strontium tetraborate (SrB4O7) (Pmn21, no. 31) by an optimally tuned hybrid with spin-orbit coupling → calculated band gap 11.01 eV; vs lab value: optical gap = 10.33 eV (orthorhombic Pmn21, optical absorption edge)
MnSi15N32 (R-3, no. 148) by r2SCAN → calculated band gap 2.00 eV
Sr4Bi6O19 (I23) by DD-r2SCANH with spin-orbit coupling → calculated band gap 2.47 eV
Mg2Cd3Se5 (Cmc21, no. 36) by HSE06 → calculated band gap 2.35 eV